First-principles data

1. ZnInAsSe [R3m]: r2SCAN+rVV10 lattice thermal conductivity along a at 300 K by the Boltzmann equation in r2SCAN 9.84 W/(m K), lattice thermal conductivity along b at 300 K by the Boltzmann equation in r2SCAN 9.84 W/(m K), lattice thermal conductivity along c at 300 K by the Boltzmann equation in r2SCAN 10.63 W/(m K), free path beyond which half of the heat is carried at 300 K by the Boltzmann equation in r2SCAN 105.4 nm, mean lattice thermal conductivity with one isotope of each element at 300 K by the Boltzmann equation in r2SCAN 10.24 W/(m K), share of the heat-carrying phonons' scattering that is by four-phonon collisions at 300 K by the Boltzmann equation in r2SCAN 16.0 %
2. K3AuS2 [R-3c]: DFT (r2SCAN) lattice thermal conductivity along a at 300 K by the Boltzmann equation in r2SCAN 1.44 W/(m K), lattice thermal conductivity along b at 300 K by the Boltzmann equation in r2SCAN 1.44 W/(m K), lattice thermal conductivity along c at 300 K by the Boltzmann equation in r2SCAN 1.96 W/(m K), free path beyond which half of the heat is carried at 300 K by the Boltzmann equation in r2SCAN 27.0 nm, mean lattice thermal conductivity with one isotope of each element at 300 K by the Boltzmann equation in r2SCAN 1.62 W/(m K), share of the heat-carrying phonons' scattering that is by four-phonon collisions at 300 K by the Boltzmann equation in r2SCAN 9.7 %
3. Sr₃Ga₄O₉ [P1̄]: DFT (r2SCAN) lattice thermal conductivity along a at 300 K by the Boltzmann equation in r2SCAN 1.85 W/(m K), lattice thermal conductivity along b at 300 K by the Boltzmann equation in r2SCAN 2.34 W/(m K), lattice thermal conductivity along c at 300 K by the Boltzmann equation in r2SCAN 2.22 W/(m K), free path beyond which half of the heat is carried at 300 K by the Boltzmann equation in r2SCAN 24.2 nm, mean lattice thermal conductivity with one isotope of each element at 300 K by the Boltzmann equation in r2SCAN 2.12 W/(m K), share of the heat-carrying phonons' scattering that is by four-phonon collisions at 300 K by the Boltzmann equation in r2SCAN 18.9 %
4. AlSiO3 [P-31m]: DFT (r2SCAN) lattice thermal conductivity along a at 300 K by the Boltzmann equation in r2SCAN 68.68 W/(m K), lattice thermal conductivity along b at 300 K by the Boltzmann equation in r2SCAN 68.68 W/(m K), lattice thermal conductivity along c at 300 K by the Boltzmann equation in r2SCAN 45.72 W/(m K), free path beyond which half of the heat is carried at 300 K by the Boltzmann equation in r2SCAN 140.1 nm, mean lattice thermal conductivity with one isotope of each element at 300 K by the Boltzmann equation in r2SCAN 61.37 W/(m K), share of the heat-carrying phonons' scattering that is by four-phonon collisions at 300 K by the Boltzmann equation in r2SCAN 2.0 %
5. MgGa₂N₂ [R3̄m]: DFT (r2SCAN) lattice thermal conductivity along a at 300 K by the Boltzmann equation in r2SCAN 22.98 W/(m K), lattice thermal conductivity along b at 300 K by the Boltzmann equation in r2SCAN 22.98 W/(m K), lattice thermal conductivity along c at 300 K by the Boltzmann equation in r2SCAN 23.09 W/(m K), free path beyond which half of the heat is carried at 300 K by the Boltzmann equation in r2SCAN 51.1 nm, mean lattice thermal conductivity with one isotope of each element at 300 K by the Boltzmann equation in r2SCAN 23.93 W/(m K), share of the heat-carrying phonons' scattering that is by four-phonon collisions at 300 K by the Boltzmann equation in r2SCAN 3.6 %
6. Zn₂GeSe₄ [I4̄2m]: r2SCAN+rVV10 lattice thermal conductivity along a at 300 K by the Boltzmann equation in r2SCAN 5.74 W/(m K), lattice thermal conductivity along b at 300 K by the Boltzmann equation in r2SCAN 5.74 W/(m K), lattice thermal conductivity along c at 300 K by the Boltzmann equation in r2SCAN 9.22 W/(m K), free path beyond which half of the heat is carried at 300 K by the Boltzmann equation in r2SCAN 85.6 nm, mean lattice thermal conductivity with one isotope of each element at 300 K by the Boltzmann equation in r2SCAN 7.13 W/(m K), share of the heat-carrying phonons' scattering that is by four-phonon collisions at 300 K by the Boltzmann equation in r2SCAN 9.2 %
7. CdSb-type ZnAs: DFT (r2SCAN) lattice thermal conductivity along a at 300 K by the Boltzmann equation in r2SCAN 2.88 W/(m K), lattice thermal conductivity along b at 300 K by the Boltzmann equation in r2SCAN 3.57 W/(m K), lattice thermal conductivity along c at 300 K by the Boltzmann equation in r2SCAN 3.47 W/(m K), free path beyond which half of the heat is carried at 300 K by the Boltzmann equation in r2SCAN 86.9 nm, mean lattice thermal conductivity with one isotope of each element at 300 K by the Boltzmann equation in r2SCAN 3.33 W/(m K), share of the heat-carrying phonons' scattering that is by four-phonon collisions at 300 K by the Boltzmann equation in r2SCAN 8.1 % [experimental value: thermal conductivity = 2 W/(m K) (295 K, total conductivity measured at 2-400 K)]
8. Y2TeS2 [Immm]: DFT (r2SCAN) lattice thermal conductivity along a at 300 K by the Boltzmann equation in r2SCAN 6.08 W/(m K), lattice thermal conductivity along b at 300 K by the Boltzmann equation in r2SCAN 5.58 W/(m K), lattice thermal conductivity along c at 300 K by the Boltzmann equation in r2SCAN 3.55 W/(m K), free path beyond which half of the heat is carried at 300 K by the Boltzmann equation in r2SCAN 23.1 nm, mean lattice thermal conductivity with one isotope of each element at 300 K by the Boltzmann equation in r2SCAN 5.12 W/(m K), share of the heat-carrying phonons' scattering that is by four-phonon collisions at 300 K by the Boltzmann equation in r2SCAN 22.8 %
9. SrCa(CO₃)₂ [Pmc2₁]: DFT (r2SCAN) lattice thermal conductivity along a at 300 K by the Boltzmann equation in r2SCAN 1.23 W/(m K), lattice thermal conductivity along b at 300 K by the Boltzmann equation in r2SCAN 1.56 W/(m K), lattice thermal conductivity along c at 300 K by the Boltzmann equation in r2SCAN 1.61 W/(m K), free path beyond which half of the heat is carried at 300 K by the Boltzmann equation in r2SCAN 6.6 nm, mean lattice thermal conductivity with one isotope of each element at 300 K by the Boltzmann equation in r2SCAN 1.48 W/(m K), share of the heat-carrying phonons' scattering that is by four-phonon collisions at 300 K by the Boltzmann equation in r2SCAN 30.0 %
10. CaSc₄Ge₃O₁₃ [P6₃]: DFT (r2SCAN) lattice thermal conductivity along a at 300 K by the Boltzmann equation in r2SCAN 1.85 W/(m K), lattice thermal conductivity along b at 300 K by the Boltzmann equation in r2SCAN 1.85 W/(m K), lattice thermal conductivity along c at 300 K by the Boltzmann equation in r2SCAN 3.47 W/(m K), free path beyond which half of the heat is carried at 300 K by the Boltzmann equation in r2SCAN 19.0 nm, mean lattice thermal conductivity with one isotope of each element at 300 K by the Boltzmann equation in r2SCAN 2.42 W/(m K), share of the heat-carrying phonons' scattering that is by four-phonon collisions at 300 K by the Boltzmann equation in r2SCAN 12.0 %
11. CuIn₃P₂Te₂ [P4̄m2]: DFT (r2SCAN) lattice thermal conductivity along a at 300 K by the Boltzmann equation in r2SCAN 12.71 W/(m K), lattice thermal conductivity along b at 300 K by the Boltzmann equation in r2SCAN 12.71 W/(m K), lattice thermal conductivity along c at 300 K by the Boltzmann equation in r2SCAN 7.57 W/(m K), free path beyond which half of the heat is carried at 300 K by the Boltzmann equation in r2SCAN 105.6 nm, mean lattice thermal conductivity with one isotope of each element at 300 K by the Boltzmann equation in r2SCAN 11.16 W/(m K), share of the heat-carrying phonons' scattering that is by four-phonon collisions at 300 K by the Boltzmann equation in r2SCAN 20.3 %
12. CdGaSbTe [R3m]: r2SCAN+rVV10 lattice thermal conductivity along a at 300 K by the Boltzmann equation in r2SCAN 7.38 W/(m K), lattice thermal conductivity along b at 300 K by the Boltzmann equation in r2SCAN 7.38 W/(m K), lattice thermal conductivity along c at 300 K by the Boltzmann equation in r2SCAN 5.85 W/(m K), free path beyond which half of the heat is carried at 300 K by the Boltzmann equation in r2SCAN 52.2 nm, mean lattice thermal conductivity with one isotope of each element at 300 K by the Boltzmann equation in r2SCAN 7.00 W/(m K), share of the heat-carrying phonons' scattering that is by four-phonon collisions at 300 K by the Boltzmann equation in r2SCAN 21.2 %
13. Mg₂AsN₃ [Cmc2₁]: DFT (r2SCAN) lattice thermal conductivity along a at 300 K by the Boltzmann equation in r2SCAN 39.51 W/(m K), lattice thermal conductivity along b at 300 K by the Boltzmann equation in r2SCAN 41.17 W/(m K), lattice thermal conductivity along c at 300 K by the Boltzmann equation in r2SCAN 49.04 W/(m K), free path beyond which half of the heat is carried at 300 K by the Boltzmann equation in r2SCAN 136.9 nm, mean lattice thermal conductivity with one isotope of each element at 300 K by the Boltzmann equation in r2SCAN 44.46 W/(m K), share of the heat-carrying phonons' scattering that is by four-phonon collisions at 300 K by the Boltzmann equation in r2SCAN 2.3 %
14. Mg2HgCdSe4 [I-42m]: r2SCAN+rVV10 lattice thermal conductivity along a at 300 K by the Boltzmann equation in r2SCAN 2.21 W/(m K), lattice thermal conductivity along b at 300 K by the Boltzmann equation in r2SCAN 2.21 W/(m K), lattice thermal conductivity along c at 300 K by the Boltzmann equation in r2SCAN 1.28 W/(m K), free path beyond which half of the heat is carried at 300 K by the Boltzmann equation in r2SCAN 14.8 nm, mean lattice thermal conductivity with one isotope of each element at 300 K by the Boltzmann equation in r2SCAN 1.93 W/(m K), share of the heat-carrying phonons' scattering that is by four-phonon collisions at 300 K by the Boltzmann equation in r2SCAN 27.1 %
15. ZnMnTe2 [P-4m2]: r2SCAN+rVV10 (remark: without scattering by spins) lattice thermal conductivity along a at 300 K by the Boltzmann equation in r2SCAN 10.30 W/(m K), lattice thermal conductivity along b at 300 K by the Boltzmann equation in r2SCAN 10.30 W/(m K), lattice thermal conductivity along c at 300 K by the Boltzmann equation in r2SCAN 9.27 W/(m K), mean lattice thermal conductivity with one isotope of each element at 300 K by the Boltzmann equation in r2SCAN 10.19 W/(m K), lattice thermal conductivity in its best direction at 300 K by the Boltzmann equation in r2SCAN 10.30 W/(m K)
16. In4Se3 [Pnnm]: r2SCAN+rVV10 lattice thermal conductivity along a at 300 K by the Boltzmann equation in r2SCAN 0.66 W/(m K), lattice thermal conductivity along b at 300 K by the Boltzmann equation in r2SCAN 0.56 W/(m K), lattice thermal conductivity along c at 300 K by the Boltzmann equation in r2SCAN 1.20 W/(m K), free path beyond which half of the heat is carried at 300 K by the Boltzmann equation in r2SCAN 27.3 nm, mean lattice thermal conductivity with one isotope of each element at 300 K by the Boltzmann equation in r2SCAN 0.81 W/(m K), share of the heat-carrying phonons' scattering that is by four-phonon collisions at 300 K by the Boltzmann equation in r2SCAN 15.9 % [experimental value: thermal conductivity = 0.84 W/(m K) (polycrystal, 323 K, less the electrons' part, laser flash)]
17. CrAsS₃ [P1̄]: r2SCAN+rVV10 (remark: without scattering by spins) lattice thermal conductivity along a at 300 K by the Boltzmann equation in r2SCAN 7.11 W/(m K), lattice thermal conductivity along b at 300 K by the Boltzmann equation in r2SCAN 7.64 W/(m K), lattice thermal conductivity along c at 300 K by the Boltzmann equation in r2SCAN 2.85 W/(m K), mean lattice thermal conductivity with one isotope of each element at 300 K by the Boltzmann equation in r2SCAN 5.40 W/(m K), lattice thermal conductivity in its best direction at 300 K by the Boltzmann equation in r2SCAN 7.73 W/(m K)
18. ScVO2(SO3)2 [P21/c]: DFT (r2SCAN) lattice thermal conductivity along a at 300 K by the Boltzmann equation in r2SCAN 2.03 W/(m K), lattice thermal conductivity along b at 300 K by the Boltzmann equation in r2SCAN 1.64 W/(m K), lattice thermal conductivity along c at 300 K by the Boltzmann equation in r2SCAN 1.61 W/(m K), free path beyond which half of the heat is carried at 300 K by the Boltzmann equation in r2SCAN 19.5 nm, mean lattice thermal conductivity with one isotope of each element at 300 K by the Boltzmann equation in r2SCAN 1.77 W/(m K), share of the heat-carrying phonons' scattering that is by four-phonon collisions at 300 K by the Boltzmann equation in r2SCAN 23.5 %
19. KZn₂(BO₃)Br₂ [R32]: DFT (r2SCAN) lattice thermal conductivity along a at 300 K by the Boltzmann equation in r2SCAN 1.30 W/(m K), lattice thermal conductivity along b at 300 K by the Boltzmann equation in r2SCAN 1.30 W/(m K), lattice thermal conductivity along c at 300 K by the Boltzmann equation in r2SCAN 0.68 W/(m K), free path beyond which half of the heat is carried at 300 K by the Boltzmann equation in r2SCAN 6.9 nm, mean lattice thermal conductivity with one isotope of each element at 300 K by the Boltzmann equation in r2SCAN 1.10 W/(m K), share of the heat-carrying phonons' scattering that is by four-phonon collisions at 300 K by the Boltzmann equation in r2SCAN 39.0 %
20. Be₂Sn₂As₃P [C2]: r2SCAN+rVV10 lattice thermal conductivity along a at 300 K by the Boltzmann equation in r2SCAN 24.06 W/(m K), lattice thermal conductivity along b at 300 K by the Boltzmann equation in r2SCAN 25.45 W/(m K), lattice thermal conductivity along c at 300 K by the Boltzmann equation in r2SCAN 25.26 W/(m K), free path beyond which half of the heat is carried at 300 K by the Boltzmann equation in r2SCAN 376.7 nm, mean lattice thermal conductivity with one isotope of each element at 300 K by the Boltzmann equation in r2SCAN 26.49 W/(m K), share of the heat-carrying phonons' scattering that is by four-phonon collisions at 300 K by the Boltzmann equation in r2SCAN 6.0 %
21. Ga₂GeSe [I4̄2d]: DFT (r2SCAN) lattice thermal conductivity along a at 300 K by the Boltzmann equation in r2SCAN 9.92 W/(m K), lattice thermal conductivity along b at 300 K by the Boltzmann equation in r2SCAN 9.92 W/(m K), lattice thermal conductivity along c at 300 K by the Boltzmann equation in r2SCAN 9.63 W/(m K), free path beyond which half of the heat is carried at 300 K by the Boltzmann equation in r2SCAN 87.1 nm, mean lattice thermal conductivity with one isotope of each element at 300 K by the Boltzmann equation in r2SCAN 10.06 W/(m K), share of the heat-carrying phonons' scattering that is by four-phonon collisions at 300 K by the Boltzmann equation in r2SCAN 9.8 %
22. Y3GaO6 [Cmc21]: DFT (r2SCAN) lattice thermal conductivity along a at 300 K by the Boltzmann equation in r2SCAN 5.56 W/(m K), lattice thermal conductivity along b at 300 K by the Boltzmann equation in r2SCAN 4.31 W/(m K), lattice thermal conductivity along c at 300 K by the Boltzmann equation in r2SCAN 7.23 W/(m K), free path beyond which half of the heat is carried at 300 K by the Boltzmann equation in r2SCAN 45.8 nm, mean lattice thermal conductivity with one isotope of each element at 300 K by the Boltzmann equation in r2SCAN 5.71 W/(m K), share of the heat-carrying phonons' scattering that is by four-phonon collisions at 300 K by the Boltzmann equation in r2SCAN 5.1 %
23. Sr3Al3N5 [P-1]: DFT (r2SCAN) lattice thermal conductivity along a at 300 K by the Boltzmann equation in r2SCAN 5.51 W/(m K), lattice thermal conductivity along b at 300 K by the Boltzmann equation in r2SCAN 5.12 W/(m K), lattice thermal conductivity along c at 300 K by the Boltzmann equation in r2SCAN 5.98 W/(m K), free path beyond which half of the heat is carried at 300 K by the Boltzmann equation in r2SCAN 90.0 nm, mean lattice thermal conductivity with one isotope of each element at 300 K by the Boltzmann equation in r2SCAN 5.40 W/(m K), share of the heat-carrying phonons' scattering that is by four-phonon collisions at 300 K by the Boltzmann equation in r2SCAN 6.2 %
24. Sr₃Zn₂P₄ [C2/m]: DFT (r2SCAN) (remark: without scattering by electrons) lattice thermal conductivity along a at 300 K by the Boltzmann equation in r2SCAN 3.10 W/(m K), lattice thermal conductivity along b at 300 K by the Boltzmann equation in r2SCAN 3.96 W/(m K), lattice thermal conductivity along c at 300 K by the Boltzmann equation in r2SCAN 2.78 W/(m K), mean lattice thermal conductivity with one isotope of each element at 300 K by the Boltzmann equation in r2SCAN 3.34 W/(m K), lattice thermal conductivity in its best direction at 300 K by the Boltzmann equation in r2SCAN 3.96 W/(m K)